Computed values

PBEsol+D3 run on trigonal MgCd5S6 (magnesium cadmium sulfide) (No. 156) finished: calculated widest gap in the density of states around E_F = 1.213 eV, calculated occupied-unoccupied gap = 1.213 eV
r²SCAN run on cubic lithium orthoniobate (No. 217), Sc at the Nb position (Sc_{Nb}), substituted fraction x = 1/4 finished: calculated widest gap in the density of states around E_F = 3.788 eV, calculated occupied-unoccupied gap = 0.174 eV
BEEF-vdW run on cubic LaCrF6 (lanthanum chromium fluoride) (No. 225), neutral Cr antisite on the La site (Cr_{La}), 32-atom supercell finished: calculated widest gap in the density of states around E_F = 0.489 eV, calculated occupied-unoccupied gap = 0.489 eV
HSE06 run on monoclinic Bi3AsS3 (No. 11), neutral Bi vacancy (V_{Bi}) (next to 1 As and 6 S), 28-atom supercell finished: calculated widest gap in the density of states around E_F = 0.818 eV, calculated occupied-unoccupied gap = 0.000 eV
PBEsol run on fergusonite lutetium niobate, Fe at the Nb position (Fe_{Nb}), substituted fraction x = 1/4 finished: calculated widest gap in the density of states around E_F = 0.729 eV, calculated occupied-unoccupied gap = 0.729 eV
r2SCANh run on InGaSSe (C2/m), Ge substituting for Ga, 1 in 6 (remark: doubtful) finished: calculated widest gap in the density of states around E_F = 0.584 eV
OFR2 run on orthorhombic CaScCuSe3 (calcium scandium copper selenide) (No. 63) finished: calculated widest gap in the density of states around E_F = 0.827 eV, calculated occupied-unoccupied gap = 0.827 eV
r²SCAN run on rh-indium oxide, Li at the In position (Li_{In}), doped with 6.25% lithium finished: calculated widest gap in the density of states around E_F = 1.873 eV, calculated occupied-unoccupied gap = 0.000 eV [observed: undoped In2O3 (corundum (α), R-3c): optical gap 3.7 eV]
r2SCAN+rVV10 run on 4H-SnS2 (P63mc) finished: calculated widest gap in the density of states around E_F = 1.563 eV, calculated occupied-unoccupied gap = 1.563 eV [observed: band gap 2.22 eV (4-layer polytype, optical absorption)]
MGGAC run on orthorhombic Al3PAsSb (No. 20), neutral P self-interstitial (P_{i}), 24-atom supercell finished: calculated widest gap in the density of states around E_F = 0.260 eV, calculated occupied-unoccupied gap = 0.000 eV
HSE06 run on Ga8AsSb7 (Amm2), neutral As-on-Sb antisite (site 3 of 4), 32-atom cell finished: calculated widest gap in the density of states around E_F = 0.569 eV, calculated occupied-unoccupied gap = 0.569 eV
PBEsol+U run on orthorhombic SrPb3Ti4O12 (strontium lead titanium oxide) (No. 38), Sb at the Pb position (Sb_{Pb}) (site 1 of 3), substituted fraction x = 1/6 (remark: doubtful: the moment doesn't fit the electron count, so bands are partly filled on this k-mesh) finished: calculated widest gap in the density of states around E_F = 2.044 eV, calculated occupied-unoccupied gap = 0.000 eV
r²SCAN run on monoclinic Ge4STe3 (No. 8) finished: calculated widest gap in the density of states around E_F = 0.347 eV, calculated occupied-unoccupied gap = 0.347 eV
SCAN0 run on hexagonal Ca3NSb (No. 194), As at the Sb position (As_{Sb}), substituted fraction x = 1/6 finished: calculated widest gap in the density of states around E_F = 2.081 eV, calculated occupied-unoccupied gap = 2.081 eV
rVV10 run on trigonal Bi4As2S3 (No. 164), Br at the S position (Br_{S}) (3-fold site), substituted fraction x = 1/12 finished: calculated widest gap in the density of states around E_F = 0.400 eV, calculated occupied-unoccupied gap = 0.000 eV
PBE0 run on orthorhombic Sc2S2Se (No. 71), Ti at the Sc position (Ti_{Sc}), substituted fraction x = 1/18 (remark: doubtful: the run may have ended in a false, metastable or unconverged electronic or spin state) finished: calculated widest gap in the density of states around E_F = 2.541 eV, calculated occupied-unoccupied gap = 2.541 eV